| Compound | Symmetry | Case | measured | Theory | Remark | Result |
|---|---|---|---|---|---|---|
| AuInNa₂P₂ | P-4m2, #115 | using the Na₂AgInP₂ cell parameters | - | HSE03 | - | calculated energy band gap 0.00 eV |
| cubic CaSiO3 perovskite | Pm-3m | - | - | revPBE | - | polycrystalline shear modulus in the Voigt-Reuss-Hill approximation 143.2 GPa; aggregate Young's modulus Y (VRH) 343.9 GPa; c11 310.3 GPa; c12 132.1 GPa; c44 196.9 GPa |
| layered perovskite Sr2RuO4 | I4/mmm | - | - | PBEsol | - | E_form -2.22 eV atom⁻¹ |
| rutile O₂V | - | uniaxial strain ∥ [100]: +2%, transverse dimensions constant | - | LDA | - | magnetic moment per atom 0.29 Bohr magnetons per atom |
| CdMg₃O₈Zn₄ | Pm, #6 | - | - | r²SCAN | doubtful: it includes the strain energy of another functional's geometry | E_form -2.02 eV atom⁻¹ |
| Hf₂NaO₆Sc | I-42m, #121 | at 8 GPa | - | PBE | - | relative volume variation -4.282 % |
| Mg₂Se₃TeZn₂ | Fmm2, #42 | +0.75% biaxial strain parallel to (001) | - | PBE | - | direction-averaged hole mass m_h (harmonic mean) 0.347 m₀; strain energy E_s 0.471 meV atom⁻¹; avg. in-plane stress (+ = tension) 0.399 GPa |
| CdMn₅S₆ | C2/m, #12 | - | - | PBE | not the ground state | electronic density of states near the Fermi level (within about 0.4 eV) 0.547 states/eV per atom; spin polarization near the Fermi level 13.32 %; largest atomic spin magnetic moment 4.032 μ_B |
| GaN₂Sc | P-4m2, #115 | - | - | SevenNet-0 (machine-learned potential) | - | E_form -1.03 eV atom⁻¹ |
| Mo₃Se₈W | Pmm2, #25 | +1.5% biaxial strain parallel to (010) | - | HSE06@PBE | - | calculated energy band gap 1.26 eV |
| Nb₃O₈Ta | C2/m, #12 | - | - | MACE-MPA-0 (machine-learned potential) | - | lowest Γ-point phonon frequency excluding acoustic modes (imaginary reported as negative) -165.6 1/cm |
| BaNiZn | Pnma | - | - | PBE | - | largest atomic spin magnetic moment 0.000 μ_B |
| KI | Fm-3m | - | band gap = 6.2 eV (rocksalt) | GW (G₀W₀@LDA) | - | calculated energy band gap 5.99 eV |
| S₂SnTe₂W | Imm2, #44 | - | - | SevenNet-l3i5 (machine-learned potential) | doubtful: it relaxed to a cell whose proportions differ from the given one's by over 8%; without LO-TO splitting | highest optical phonon frequency at Γ 380 1/cm |
| CoCu₂In₆Pd₃ | P2/m, #10 | - | - | PBE | - | magnetic moment per atom 0.04 Bohr magnetons per atom |
| zinc blende HgS | - | - | HgS (F-43m): highest zone-centre phonon = 177 cm⁻¹ (film, optical spectra) | PBEsol | without LO-TO splitting | highest optical phonon frequency at Γ 171 1/cm |